{"formula": "Pt₃Pd₂Cu", "sg": "P3̄m1, no. 164", "xc": "OFR2", "density of states within about 0.2 eV of the Fermi energy [states/eV per atom]": 1.538}
{"formula": "Pb₂MgN₆C₆O₆", "sg": "R3̄, no. 148", "xc": "HSE06 hybrid DFT", "calculated bandgap [eV]": 4.92}
{"formula": "MgCd₃O₄", "sg": "Pmmm, no. 47", "xc": "DFT (PBEsol)", "heat of formation [eV atom⁻¹]": -1.44}
{"formula": "cobalt digermanide", "sg": "Fm3̄m, no. 225", "xc": "optB88-vdW", "volume [Å³ per atom]": 15.2}
{"formula": "IrRhPt₁₀", "sg": "I4/mmm, no. 139", "xc": "r2SCAN meta-GGA", "heat of formation [eV atom⁻¹]": 0.01}
{"formula": "Ba₃Sc₂ZrO₉", "sg": "P3̄m1, no. 164", "case": "+1.5% biaxial strain in the (11-20) plane", "xc": "r2SCAN meta-GGA", "a [Å]": 5.972, "c [Å]": 7.374, "ρ [g/cm^3]": 5.448, "nearest-neighbor distance averaged over all atoms [Å]": 2.266, "minimum first-shell coordination distance d_min of Sc [Å]": 2.099, "largest Sc–ligand distance in the first coordination shell [Å]": 2.141}
{"formula": "Pd2Ni", "sg": "I4/mmm", "case": "+3% uniaxial strain along [001]", "xc": "OFR2", "density of states within about 0.2 eV of the Fermi energy [states/eV per atom]": 1.242, "mean Fermi velocity ⟨vF⟩ [10⁵ m/s]": 3.225, "spin polarization P close to the Fermi level [%]": -69.13, "maximum local spin moment [μ_B]": 0.913}
{"formula": "AlGa₃Se₄", "sg": "C2, no. 5", "xc": "DFT-LDA", "remark": "doubtful", "hole eff. mass (directional harmonic avg.) [m0]": 0.534}
{"formula": "Nb₃Rh", "sg": "Pm3̄n, no. 223", "xc": "HSE06 hybrid DFT", "lowest zone-center optical phonon frequency (negative if imaginary) [1/cm]": 112.4}
{"formula": "BaPbZnO₂Br₂", "sg": "Cm, no. 8", "xc": "SevenNet-l3i5 (machine-learned potential)", "VRH shear modulus G [GPa]": 12.17, "modulus of elasticity (Hill average) [GPa]": 30.20, "Poisson's ratio (Voigt–Reuss–Hill average)": 0.241, "longitudinal acoustic velocity (polycrystalline average) [km s⁻¹]": 2.502, "aggregate shear-wave velocity VS [km s⁻¹]": 1.462, "elastic Debye temperature θD [K]": 164.9}
{"formula": "cubic barium disilicide", "measured": "BaSi2 (P-3m1): volume = 25.20 Å³/atom (diffraction)", "xc": "r2SCAN meta-GGA", "volume [Å³ per atom]": 25.5}
{"formula": "Au₂MnGeSe₄", "sg": "I4̄2m, no. 121", "xc": "HSE06 hybrid DFT", "heat of formation [eV atom⁻¹]": -0.32}
{"formula": "Nb₃Mo₃CuAl", "sg": "Pmm2, no. 25", "xc": "DFT-LDA", "density of states within about 0.2 eV of the Fermi energy [states/eV per atom]": 1.112}
{"formula": "Be₅STe₄", "sg": "R3m, no. 160", "xc": "HSE06 hybrid DFT", "calculated minimum vertical band gap [eV]": 2.717}
{"formula": "C3Si7", "sg": "Imm2", "xc": "HSE06 hybrid DFT", "volume [Å³ per atom]": 14.2}
{"formula": "Ag₂GeSiS₄", "sg": "Fmm2, no. 42", "xc": "revTPSS", "remark": "doubtful: it includes the strain energy of another functional's geometry", "heat of formation [eV atom⁻¹]": -0.27}
{"formula": "Al₃Ga₂Sb₂As₃", "sg": "Cm, no. 8", "case": "-1% biaxial strain in the (001) plane", "xc": "DFT (PBEsol)", "remark": "without LO-TO splitting", "top zone-centre optical mode [1/cm]": 356}
{"formula": "gallium tantalate", "sg": "Cmmm, no. 65", "xc": "HISS", "calculated minimum vertical band gap [eV]": 4.554, "hole eff. mass (directional harmonic avg.) [m0]": 1.593, "VRH shear modulus G [GPa]": 119.8, "modulus of elasticity (Hill average) [GPa]": 307.6, "Poisson's ratio (Voigt–Reuss–Hill average)": 0.283, "longitudinal acoustic velocity (polycrystalline average) [km s⁻¹]": 6.984}
{"formula": "CuScSiTe₄", "sg": "I4̄, no. 82", "xc": "DFT (PBEsol)", "hole eff. mass (directional harmonic avg.) [m0]": 1.273, "elastic modulus C11 [GPa]": 38.68, "elastic modulus C12 [GPa]": 18.64, "elastic modulus C13 [GPa]": 26.94, "elastic modulus C33 [GPa]": 30.57}
{"formula": "ScGe₂InSeS₄", "sg": "Cm, no. 8", "xc": "DFT-LDA", "heat of formation [eV atom⁻¹]": -0.83}
{"formula": "TiRhAg₂", "sg": "I4/mmm, no. 139", "xc": "DFT (PBEsol)", "lowest zone-center optical phonon frequency (negative if imaginary) [1/cm]": 78.74}
{"formula": "monocalcium aluminate", "sg": "P2₁/m, no. 11", "case": "+2.4% uniaxial strain along [100], other dimensions held", "xc": "HSE06 hybrid DFT", "calculated bandgap [eV]": 6.80}
{"formula": "Pd₄Ni", "sg": "I4/mmm, no. 139", "case": "+2% uniaxial strain along [110], other dimensions held", "xc": "DFT (PBEsol)", "remark": "without LO-TO splitting", "top zone-centre optical mode [1/cm]": 236}
{"formula": "YTlS₂", "sg": "C2/m, no. 12", "xc": "DFT (PBEsol)", "elastic Debye temperature θD [K]": 251.9}
{"formula": "MgCdHgS₃", "sg": "Imm2, no. 44", "xc": "r2SCAN0", "calculated minimum vertical band gap [eV]": 2.918}
{"formula": "BaReN3", "sg": "Cmcm", "case": "on the lattice of BaMnN3", "xc": "DFT (PBEsol)", "remark": "without LO-TO splitting", "top zone-centre optical mode [1/cm]": 1383}
{"formula": "K₂SeI₄", "sg": "I4/mmm, no. 139", "case": "+1.12% shear strain between [001] and [110]", "xc": "r2SCAN-L", "calculated bandgap [eV]": 1.46}
{"formula": "Pt₃PdSi₂", "sg": "Cm, no. 8", "xc": "DFT (PBEsol)", "lowest zone-center optical phonon frequency (negative if imaginary) [1/cm]": 97.78}
{"formula": "MgLa₃Y₂", "sg": "P4/mmm, no. 123", "xc": "r2SCAN meta-GGA", "remark": "doubtful: it relaxed to a cell whose proportions differ from the given one's by over 8%", "density of states within about 0.2 eV of the Fermi energy [states/eV per atom]": 1.408}
{"formula": "Na₂AgSn", "sg": "F4̄3m, no. 216", "xc": "r2SCAN meta-GGA", "heat of formation [eV atom⁻¹]": -0.17}
{"formula": "InAl₃P₃Sb", "sg": "P3m1, no. 156", "xc": "GW (G₀W₀@r2SCAN)", "calculated bandgap [eV]": 1.33}
{"formula": "MgLa₃O", "sg": "Pm3̄m, no. 221", "xc": "vdW-DF2", "lowest zone-center optical phonon frequency (negative if imaginary) [1/cm]": 85.08}